First-principles data

| Crystal | Symmetry | Method | Remark | Calculated E_gap [eV] | lab value |
|---|---|---|---|---|---|
| AlS | P63/mmc | HSE06 hybrid DFT | - | 2.10 | - |
| GaCsS2-mC16 | - | HSE06 hybrid DFT | - | 4.42 | - |
| SnInAgSe4 | I-4 | HSE06+D3 | - | 1.58 | SnInAgSe4 (tetragonal): band gap = 0.94 eV |
| ZnGa2GeN4 | Pmn21 | an optimally tuned hybrid with spin-orbit coupling | - | 3.50 | ZnGa2GeN4 (alloy, P63mc): band gap = 3.02 eV |
| CuGd2RbS4 | Cmcm | HSE06 hybrid DFT | - | 1.96 | - |
| ScBi3S6 | P21/m | HSE06 hybrid DFT | - | 2.03 | - |
| Ruddlesden-Popper Ti2Ca3O7 | - | DD-RSH-CAM | - | 5.29 | band gap = 3.94 eV (single crystal, 300 K, optical absorption) |
| AgAsS | Pnma | HSE06 hybrid DFT | - | 0.61 | - |
| AgPtAsS2 | Cmc21 | HSE06 hybrid DFT | - | 0.71 | - |
| CNI | R3m | HSE06+D3 | - | 4.46 | - |
| In2BaTe4 | Cccm | DD-r2SCANH with spin-orbit coupling | - | 1.68 | - |
| Zn3Rh4Sb | Im-3m | r2SCAN meta-GGA | - | 0.00 | - |
| TbLiS2 | R-3m | HSE06 hybrid DFT | 4f levels left out | 2.80 | - |
| Na3Nb4O12 | P1 | HSE06 hybrid DFT | - | 0.00 | - |
| Ga3Cu3Te4Se2 | C2 | HSE06 hybrid DFT | - | 1.31 | - |
| BaCdC2O6 | R-3 | r2SCANh | - | 5.18 | - |
| BeSiSbP | Cc | HSE06 hybrid DFT | - | 1.32 | - |
| SnPbO3 | R-3 | HSE06+D3 | - | 4.16 | SnPbO3 (Fd-3m): band gap = 2.8 eV (powder, UV-vis diffuse reflectance) |
| MgB2 | I41/amd | r2SCAN+rVV10 | - | 0.00 | MgB2 (P6/mmm): band gap = 0 eV (a metal, no gap) |
| ZnAlAsS | R3m | DD-RSH-CAM with spin-orbit coupling | - | 2.55 | - |
| V2O5 | P4/n | HSE06 hybrid DFT | - | 2.56 | V2O5 (orthorhombic, Pmmn): optical gap = 2.2 eV (single crystal, optical absorption edge) |
| zinc-blende AlP | F-43m | HSE06 hybrid DFT | - | 2.29 | band gap = 2.45 eV (300 K, indirect absorption edge) |
| Rb2Zn2O3 | C2/m | HSE06 hybrid DFT | - | 3.07 | - |
| PdCuS2 | C2/m | r2SCAN meta-GGA | - | 0.00 | - |